DFT results

monoclinic BaNaAgSnSe4 (#5) | PBEsol0 | calculated minimum direct energy gap: 2.560 eV
Mg4PTe2Br (Pmm2) | PBEsol | calculated minimum direct energy gap: 1.311 eV
trigonal ScLuO3 (#156) | PBEsol | calculated minimum direct energy gap: 3.907 eV
trigonal MgZnO2 (#156), +3.6% biaxial strain parallel to (0001), zero out-of-plane strain | GW (G₀W₀@PBE) | calculated minimum direct energy gap: 3.038 eV [lab value: MgZnO2 (alloy, P63mc): band gap = 4.5 eV (film)]
monoclinic Ga3AlAs4 (#6), +2% equibiaxial strain in (001) | HSE06@PBE | calculated minimum direct energy gap: 1.179 eV [lab value: Ga0.75Al0.25As (alloy, F-43m): band gap = 1.81 eV (film, 300 K, direct, reflectivity)]
orthorhombic SnGeO4 (#30), +1.5% equibiaxial strain in (001) | PBE0@PBE | calculated minimum direct energy gap: 3.614 eV
orthorhombic KScSn2O6 (#38) | HSE03 | calculated minimum direct energy gap: 3.548 eV
HfSiO4 (Cmmm) | LDA | calculated minimum direct energy gap: 1.754 eV
trigonal Cu2ScGaO4 (#164) | GW (G₀W₀@PBE) | calculated minimum direct energy gap: 2.563 eV
rhombohedral barium titanate, +2.4% biaxial strain parallel to (0001), zero out-of-plane strain | GLLB-SC | calculated minimum direct energy gap: 5.107 eV [lab value: unstrained BaTiO3 (P4mm): smallest direct gap = 3.05 eV (298 K, optical absorption)]
cubic Sn3SiC4 (#215), -1.2% equibiaxial strain in (001) | HSE06 | calculated minimum direct energy gap: 2.382 eV
Sn2PbSeTe2 (P3m1) | PBE0@PBE | calculated minimum direct energy gap: 0.934 eV
CuAu-ordered GaInP2 (#115), +0.8% equibiaxial strain in (001) | LDA | calculated minimum direct energy gap: 0.893 eV [lab value: unstrained Ga0.5In0.5P (alloy, F-43m): band gap = 1.9 eV (298 K, direct, random alloy (disordered Ga/In))]
trigonal Mo2SeS3 (#156), -0.8% equibiaxial strain in (0001) | HSE06@PBE | calculated minimum direct energy gap: 1.866 eV
hexagonal BaSrPt2O6 (#187) | HSE06@PBE | calculated minimum direct energy gap: 3.636 eV
nitratine (sodium nitrate) (#167), under 4 GPa | HSE06@PBE | calculated minimum direct energy gap: 5.547 eV
trigonal MgZn5O6 (#156), -1.5% equibiaxial strain in (10-10) | PBEsol | calculated minimum direct energy gap: 0.926 eV
cubic Sr2TiSnO6 (#225) | WC | calculated minimum direct energy gap: 3.085 eV
CsSrF3 (Pm-3m) | PBEsol | calculated minimum direct energy gap: 6.300 eV
rutile tin dioxide | TPSS | calculated minimum direct energy gap: 0.768 eV [lab value: band gap = 3.54 eV (rutile, 298 K, direct)]
orthorhombic SrPbZrTiO6 (#25), [001] axis strained by +3%, remaining dimensions unchanged | HSE06 | calculated minimum direct energy gap: 4.338 eV
hexagonal boron nitride | WC | calculated minimum direct energy gap: 3.462 eV [lab value: BN (hexagonal (h-BN), P63/mmc): smallest direct gap = 6.45 eV (film, doped, 300 K, photocurrent excitation spectroscopy)]
NaLi2Sc3N3Cl3 (Cm) | HSE06 | calculated minimum direct energy gap: 4.854 eV
arsenic triselenide (As2Se3), nanosheet, in the unit cell of As2S3 | HSE06@PBE | calculated minimum direct energy gap: 2.165 eV